{"compound": "MgPb₂S₃(100)", "space_group": "Immm", "system": "film thickness 7.9 Å", "method": "DFT-LDA", "electron affinity [eV]": 3.4}
{"compound": "diindium pentatelluride(II)", "space_group": "C2/c", "system": "freestanding sheet, 1L nanosheet", "method": "vdW-DF-cx", "electron affinity [eV]": 4.1}
{"compound": "Mg2Cd3S3Se2", "space_group": "Imm2", "system": "(100) surface, 8.3 Å film", "method": "HSE06 hybrid DFT", "electron affinity [eV]": 3.7}
{"compound": "W2SeTe3", "space_group": "P2/m", "system": "sheet, 1 layer", "method": "r2SCAN+rVV10", "remark": "doubtful", "electron affinity [eV]": 3.8}
{"compound": "LaFI₂", "system": "point defect Y_La in a sheet, sublattice concentration 1/9", "method": "HSE06 hybrid DFT", "electron affinity [eV]": 3.3}
{"compound": "Cs₂PaF₇(001)", "space_group": "C2/c", "system": "film thickness 13.9 Å", "method": "HSE06 hybrid DFT", "remark": "doubtful: this method may have relaxed the cell to another structure than the given one", "electron affinity [eV]": 2.4}
{"compound": "Ge2O3", "system": "sheet", "method": "revTPSS", "electron affinity [eV]": 2.1}
{"compound": "SnS (tin monosulfide)", "space_group": "P4/nmm", "system": "(100) facet, film thickness 10.4 Å", "measured": "SnS (orthorhombic (GeS-type, Pnma)): electron affinity = 3.78 eV ((100) face, photoemission plus optical absorption)", "method": "r2SCAN meta-GGA", "electron affinity [eV]": 3.8}
{"compound": "NaScS₂(11-20)", "space_group": "R-3m", "system": "film thickness 7.4 Å", "method": "r2SCAN meta-GGA", "electron affinity [eV]": 3.0}
{"compound": "SrO₂ (strontium peroxide)", "space_group": "C2/c", "system": "(010) facet, film thickness 5.7 Å", "method": "r2SCAN meta-GGA", "electron affinity [eV]": 1.0}
{"compound": "γ-manganese selenide(10-10)", "system": "film thickness 7.2 Å", "method": "HSE06 hybrid DFT", "remark": "not the ground state", "electron affinity [eV]": 3.3}
{"compound": "PbSeO4", "space_group": "P21/c", "system": "(001) surface, 3.5 Å film", "method": "r2SCAN+rVV10", "electron affinity [eV]": 3.1}
{"compound": "CdHgZnSe₃(010)", "space_group": "Cm", "system": "film thickness 4.2 Å", "method": "HISS", "electron affinity [eV]": 3.5}
{"compound": "AcCuTeO6", "space_group": "P312", "system": "(11-20) surface, 10.4 Å film", "method": "HISS", "electron affinity [eV]": 5.7}
{"compound": "Sb₂SeTe₂", "space_group": "P2/m", "system": "freestanding sheet, 1L nanosheet", "method": "HSE12", "electron affinity [eV]": 4.4}
{"compound": "RbAuCdS2", "space_group": "Pcca", "system": "(001) surface, 13.9 Å film", "method": "DFT (PBEsol)", "electron affinity [eV]": 3.1}
{"compound": "PbMn₂Br₆", "system": "point defect Cl_Br (next to 3 Mn) in a sheet, sublattice concentration 1/18", "method": "DFT (PBEsol)", "electron affinity [eV]": 4.3}
{"compound": "TiSiO₄ (titanium orthosilicate)", "space_group": "P-42₁m", "system": "(001) facet, film thickness 17.1 Å", "method": "DFT-LDA", "electron affinity [eV]": 3.9}
{"compound": "Pb₄SnSSe₄(100)", "space_group": "I4/m", "system": "film thickness 9.5 Å", "method": "LAK", "electron affinity [eV]": 3.3}
{"compound": "SnGe₂(001)", "space_group": "I4₁/amd", "system": "13.5 Å thick hydrogen-passivated film", "method": "DFT-LDA", "electron affinity [eV]": 3.8}
{"compound": "Ag₃AuS₂(010)", "space_group": "Ibam", "system": "film thickness 6.3 Å", "method": "MS1", "electron affinity [eV]": 3.0}
{"compound": "ordered Hg₀.₅Zn₀.₅S", "system": "slab model of the (100) surface, slab thickness of about 10 Å, surface indexed in the ordered cell", "method": "HSE06 hybrid DFT", "electron affinity [eV]": 4.1}
{"compound": "Cs₂KIrF₆(110)", "space_group": "Fm-3m", "system": "film thickness 6.4 Å", "method": "DFT (PBEsol)", "electron affinity [eV]": 1.6}
{"compound": "chalcopyrite BeGeN₂(110)", "system": "film thickness 8.9 Å", "method": "HSE12", "electron affinity [eV]": 3.2}
{"compound": "GeAsSe", "space_group": "C2/m", "system": "freestanding sheet, 1L nanosheet", "method": "HISS", "electron affinity [eV]": 3.8}
{"compound": "RbNiInCl₆(11-20)", "space_group": "P312", "system": "film thickness 12.7 Å", "method": "HSE06 hybrid DFT", "electron affinity [eV]": 4.0}
{"compound": "BaAuBiSe₃(010)", "space_group": "P2₁/m", "system": "film thickness 6.4 Å", "method": "WC", "remark": "doubtful: the cells may differ in a second way, such as a distortion that only some of them made, so their differences needn't come from the stated change", "electron affinity [eV]": 3.3}
{"compound": "MgTe (magnesium telluride)", "space_group": "R-3m", "system": "freestanding sheet, 1L nanosheet", "method": "PBEsol+D3(BJ)", "electron affinity [eV]": 3.2}
{"compound": "ordered Mg₀.₂₅Zn₀.₇₅O(010)", "space_group": "Cmcm", "system": "film thickness 7.8 Å", "method": "DFT-LDA", "electron affinity [eV]": 4.7}
{"compound": "BiAsSe(110)", "space_group": "Pnma", "system": "film thickness 7.0 Å", "method": "HSE06 hybrid DFT", "electron affinity [eV]": 4.2}
{"compound": "orthorhombic TlO₄Cl(001)", "system": "film thickness 7.5 Å", "method": "DFT (PBEsol)", "electron affinity [eV]": 2.5}
{"compound": "Na₂HgSe₂(110)", "space_group": "I4/mmm", "system": "film thickness 9.0 Å", "method": "DFT (PBEsol)", "electron affinity [eV]": 3.6}